Within PBE, H in W (8 ppm vacancies, 475°C) is found to have a migration barrier of 0.159 eV and a trap binding energy of 1.29 eV.

Within r2SCAN, B2 LiMg (space group Pm-3m) (face: (1 0 0)) is found to have an area fraction of {100} facets in the Wulff shape of 27 %.

Within r2SCAN, BaSc4Au4 (space group P4/nmm) is found to have an atomic volume of 22.9 Å3/atom.

Within r2SCAN, RhPb2 (space group I4/mcm) is found to have a formation energy of -0.11 eV/atom.

CsW2As2 (space group I4/mmm) was studied in r2SCAN, where its mass density equals 8.83 g/cm³, its E_coh per atom equals 4.70 eV/atom and its DOS at the Fermi level equals 0.11 per eV per atom.

Cu8Sn2S9 (space group P1) was studied in r2SCAN, where its atomic volume equals 18.5 Å3/atom.

CsBaBr3 (space group R3c) was studied in a calculation of Eu²⁺'s light (r2SCAN+U ΔSCF and a learned potential's force constants), where its FWHM of the Eu²⁺ emission band at room temperature equals 210 meV.

Ac2PdAs2 (01-12) (space group R3m) was studied in r2SCAN, where its surface energy σ equals 1.01 J/m2.

CaY2CF4 (space group R-3m) was studied in r2SCAN, where its mass density equals 4.47 g/cm³ and its E_coh per atom equals 5.95 eV/atom.

Ac2PbTe (space group R-3m) was studied in r2SCAN, where its atomic volume equals 40.2 Å3/atom.

Within PBE, Ir2BeB2 (105) (space group I4/mmm) is found to have an E_vac − EF of 5.20 eV.

NiPtO4 (space group P2/c) was studied in r2SCAN+rVV10, where its calculated bandgap energy equals 0.75 eV.

SrCdZnF6 (space group Aea2) (ion: Mn2+, site: Cd) was studied in a hybrid's calculation of manganese's light (HSE06 ΔSCF on r2SCAN+U's structure, scaled to measurement), where its Mn²⁺ emission energy equals 2.35 eV.

Cd2OCl2 (space group P-3m1) was studied in r2SCAN+rVV10, where its energy relative to the most stable decomposition products equals 78 meV/atom.

the O-bridged dimer NC-Si-O-Si-F (ε = +1.5%) was studied in VASP (PBE, half hole), where its core-level shift (CLS) of N 1s equals -1.15 eV and its right-atom Si 2p core level shift equals 1.74 eV.

the Li–O defect in a layer of Al4Ga14In18N36 of thickness 10 nm was studied in HSE06 configuration-coordinate curves, where its capture barrier for electrons equals 0.0638 eV.

Rb2SiF6 (space group Fm-3m) was studied in r2SCAN+U ΔSCF, scaled to measurement, where its estimated E_abs (Eu²⁺, lowest 4f→5d) equals 3.89 eV.

Within our DFT code (LDA, rigid bands), the H–Ge1Si2–Br nanosheet at a tensile strain of 0.02 with 0.25 excess electrons per nm² is found to have a Stark-induced change in the band gap of 7 meV, a voltage on the gate of 2.37 V and a capacitance-equivalent oxide thickness of 1.68 nm.

Within VASP (PBE) and PyCCE, the +1 charge state of ClV in 3C-SiC strained by (0, 0, +1)% with an isotopic composition of 6.48% carbon-13 and 0.5% silicon-29 is found to have a number of nuclear memory qubits per defect of 0.781 and a free-induction decay time T2* of 0.642 µs.

Within r2SCAN+rVV10, Cs2PbB6O12 (space group R-3c) is found to have a mass density of 4.27 g/cm³, an energy relative to the most stable decomposition products of 25 meV/atom and an E_coh per atom of 6.02 eV/atom.

Within VASP (PBEsol with hybrid band edges), GaAs, doped with 10^17 cm⁻³ Cd, grown at 900 °C with anion share 0 is found to have a log₁₀(p/cm⁻³) of 17.05, a compensating charge density (log10 of the value in cm⁻³) of 13.52 and a μ − μ_sat of -0.509 eV.

When CaHPO4 (monetite, P-1) is measured, the formation enthalpy is -1814.4 kJ/mol (298 K). Within r2SCAN, CaHPO4 (space group Cc) is found to have a formation energy of -2.57 eV/atom.

Within r2SCAN, AcInSi (space group I41md) is found to have a formation energy of -0.57 eV/atom.

Within r2SCAN with spin-orbit coupling, cubic double perovskite Ba2ZnUO6 is found to have a VBM spin splitting (r2SCAN) of 0.000 meV, a r2SCAN-calculated Rashba SOC parameter α of the VB edge of 0.00 eV Å, a CB-edge spin splitting Δc from r2SCAN of 0.000 meV, a r²SCAN conduction-band-edge Rashba constant of 0.00 eV Å and a ΔE_valley (VBM, r2SCAN) of 0.000 meV.